Computed values

1. Zn3TeSe2 (Imm2): r2SCAN with spin-orbit coupling overall share of the valence edge's spins on one axis in r2SCAN 87 %, spin splitting at the conduction edge in r2SCAN 0.000 meV, linear coefficient of the conduction edge's spin splitting in r2SCAN 0.05 eV Å, share of Rashba's pattern in the conduction edge's spins in r2SCAN 0.00 %, valley splitting of the valence edge in r2SCAN 0.000 meV
2. TiMnAs2 (P-3m1): r2SCAN formation energy -0.78 eV/atom
3. BaBi2O6 (P-31m): HSE06 calculated least direct gap 2.86 eV, calculated band gap with spin-orbit coupling 2.85 eV; vs measured: optical gap = 2.6 eV (diffuse reflectance), band gap = 2.6 eV (powder, 295 K, diffuse reflectance)
4. CuSn2As3 (Cc): r2SCAN volume 25.6 Å³/atom
5. Al4TiO8 (C2/m): HSE06 lattice thermal conductivity along a at 300 K by the Boltzmann equation in HSE06 11.26 W/(m K), lattice thermal conductivity along b at 300 K by the Boltzmann equation in HSE06 30.80 W/(m K), lattice thermal conductivity along c at 300 K by the Boltzmann equation in HSE06 14.52 W/(m K), free path beyond which half of the heat is carried at 300 K by the Boltzmann equation in HSE06 36.1 nm, mean lattice thermal conductivity with one isotope of each element at 300 K by the Boltzmann equation in HSE06 19.26 W/(m K), share of the heat-carrying phonons' scattering that is by four-phonon collisions at 300 K by the Boltzmann equation in HSE06 4.9 %
6. chalcopyrite cadmium silicon arsenide: HSE06 calculated band gap 1.43 eV; vs measured: band gap = 1.55 eV (chalcopyrite)
7. CsAuP (Cmce): r2SCAN+rVV10 shear modulus 11 GPa, Young's modulus 28 GPa
8. Cu2Ga2Te3S (C2): r2SCAN lattice thermal conductivity in its best direction at 300 K by the Boltzmann equation in r2SCAN 7.48 W/(m K)
9. Ga3AlN4 (Pm): Boltzmann equation in r2SCAN+rVV10 share of the lattice thermal conductivity that is tunnelling between modes in r2SCAN with dispersion forces at 300 K 0.05 %, ratio of the best direction's lattice thermal conductivity to the worst's at 300 K by the Boltzmann equation in r2SCAN 1.31, lattice thermal conductivity in its worst direction at 300 K by the Boltzmann equation in r2SCAN 130.54 W/(m K), mean width of the phonons, as a share of their frequency, in r2SCAN with dispersion forces at 300 K 0.3 %, mean lattice thermal conductivity at 300 K by the Boltzmann equation in r2SCAN 146.17 W/(m K)
10. KLiP2O6 (C2/c): r2SCAN highest vibration at Γ, without the longitudinal shift 1330 cm⁻¹, strongest Raman line between 700 and 1400 cm⁻¹ 1170 cm⁻¹, scattering efficiency of the strongest Raman line between 700 and 1400 cm⁻¹ 28.2 10⁻⁹ per cm and steradian, share of the strongest Raman line between 700 and 1400 cm⁻¹ in the spectrum's area 24 %, scattering efficiency of all the Raman lines between 700 and 1400 cm⁻¹, longitudinal ones aside 49.8 10⁻⁹ per cm and steradian
11. Ni2GaAl2 (P-3m1), gap: HSE06, wavelength: 193, period: 100, width: 30, height: 150: Meep, on PBEsol wire-grid extinction ratio at 193 nm 17.2 dB, wire-grid transmittance at 193 nm 31 %
12. zinc-blende ZnS (F-43m): Boltzmann equation in r2SCAN share of the lattice thermal conductivity that is tunnelling between modes at 300 K by the Boltzmann equation in r2SCAN 1.07 %, ratio of the best direction's lattice thermal conductivity to the worst's at 300 K by the Boltzmann equation in r2SCAN 1.00, lattice thermal conductivity in its worst direction at 300 K by the Boltzmann equation in r2SCAN 35.96 W/(m K), mean width of the phonons, as a share of their frequency, at 300 K by the Boltzmann equation in r2SCAN 1.79 %, mean lattice thermal conductivity at 300 K by the Boltzmann equation in r2SCAN 35.96 W/(m K), mean lattice thermal conductivity in r2SCAN at 300 K in grains of 20 nm 4.52 W/(m K); vs measured: thermal conductivity = 27 W/(m K) (300 K)
13. Cu2BeSiTe4 (I-42m): phonons at Γ and the response to a field (r2SCAN+rVV10) static permittivity, as AMSET was given it 11.9, polar phonon's effective energy 41 meV
14. Ge4SiSe6 (Cc): r2SCAN electronic permittivity by r2SCAN 9.22
15. Sr2La2O5 (Cmce): r2SCAN with the gap of HSE06, with independent particles highest principal long-wave refractive index 2.01, energy of the single oscillator that stands for its dispersion 9.5 eV
16. Ca6TiO8 (Fm-3m): HSE06 with spin-orbit coupling where it matters, averaged at 300 K, over all directions mean hole mass in HSE06 3.31 mₑ
17. Cu4HfTe4 (P-43m): r2SCAN static dielectric constant 10.1
18. CaGaO(BO3) (Ccc2): r2SCAN calculated least direct gap 4.76 eV
19. Hf3Pd4Si4 (Immm): the Boltzmann equation for a metal (on r2SCAN's electron-phonon coupling, with PBEsol's spin-orbit correction) mean free path of electrons at 300 K in r2SCAN, with any correction for spin-orbit coupling 14.4 nm, phonon-limited resistivity at 300 K 52.90 μΩ cm, resistivity at 300 K of a square wire 8 nm wide in r2SCAN, with any correction for spin-orbit coupling 74.4 μΩ cm, Drude lifetime of the electrons at 300 K in r2SCAN, with any correction for spin-orbit coupling 29.2 fs, ratio of the highest to the lowest resistivity by direction in r2SCAN, with any correction for spin-orbit coupling 3.29, phonon-limited resistivity at 300 K along the best direction in r2SCAN, with any correction for spin-orbit coupling 34.70 μΩ cm
20. Ac4AsTe3 (Cmmm): r2SCAN+rVV10 density 7.83 g/cm³, energy above competing phases 1 meV/atom, cohesive energy 5.03 eV/atom, states at Fermi level 0.47 per eV per atom
21. ScCrO3 (Pnma): r2SCAN bulk modulus 219 GPa
22. Zr5GaSb3 (P63/mcm): r2SCAN density 7.78 g/cm³, energy above competing phases -58 meV/atom, cohesive energy 5.20 eV/atom, states at Fermi level 0.38 per eV per atom
23. Co2ZrAl (Fm-3m): r2SCAN largest atomic moment 1.27 μB, magnetisation 0.00 T, size of the spin polarisation at Fermi level 0.00 %, lead of parallel spins over the best other order -56 meV per magnetic atom; vs measured: saturation moment per atom = 0.15 μB (L2_1)
24. Sr2GaTaO6 (P4/mcc): r2SCAN density 7.02 g/cm³, energy above competing phases 33 meV/atom, cohesive energy 6.16 eV/atom